DFT results

compound & space group & system & theory & atomic volume [Å3/atom] & experiment \\
\hline
urea (CH4N2O) & P-42_1m & at 3 GPa & MACE-MPA-0+D3(BJ) (machine-learned potential) & 8.4 & CH4N2O (P-421m) at ambient pressure: volume 9.13 Å³/atom (123 K, diffraction) \\
CdHgSeTe & P3m1 & - & Stillinger-Weber (force field) & 30.8 & - \\
HfZr4C4N & I4/mmm & - & N12 & 12.2 & - \\
SrScIr2Ga2 & P-3m1 & - & r2SCAN+rVV10 & 20.1 & - \\
CClN & I4mm & at 4 GPa & rVV10 & 17.6 & CClN (Pmmn) at ambient pressure: volume 21.63 Å³/atom (diffraction) \\
CrMnAs2 & Pmn2_1 & +1% biaxial strain in the (100) plane & GGA-PBEsol & 13.9 & - \\
Pd2Ge & P4/nmm & -1.2% biaxial strain in the (001) plane & PET-MAD-S 1.6 (machine-learned potential) & 15.3 & - \\
V2MoO8 & P1 & P1 order & MACE-MPA-0 (machine-learned potential) & 13.9 & V2MoO8 (Cmm2): volume 13.18 Å³/atom (diffraction) \\
ordered Hf0.75Zr0.25O2 & Cmmm & - & r²SCAN & 10.8 & - \\
AlVO3 & C2/m & spins parallel & GGA-PBEsol & 9.5 & - \\
PdGa6 & P4/mmm & - & r²SCAN & 17.8 & - \\
tetragonal calcium titanate & - & -1.5% uniaxial strain along [110] & r²SCAN & 11.1 & unstrained CaTiO3 (I4/mcm): volume 11.76 Å³/atom (298 K, diffraction) \\